{"formula": "GaIn6P2As5", "sg": "R3m", "xc": "HSE06", "theoretical E_gap [eV]": 0.54}
{"formula": "Al4N3P", "sg": "P-43m, no. 215", "case": "at p = 16 GPa", "xc": "HSE06", "theoretical E_gap [eV]": 0.43}
{"formula": "NaBiTi2O6", "sg": "P4mm, no. 99", "xc": "CAM-B3LYP+SOC", "theoretical E_gap [eV]": 6.74, "measured": "Bi0.5Na0.5TiO3 (rhombohedral perovskite, R3c): band gap = 3.3 eV"}
{"formula": "GaB2N2P", "sg": "I-4m2, no. 119", "case": "at p = 9 GPa", "xc": "LDA", "theoretical E_gap [eV]": 0.84}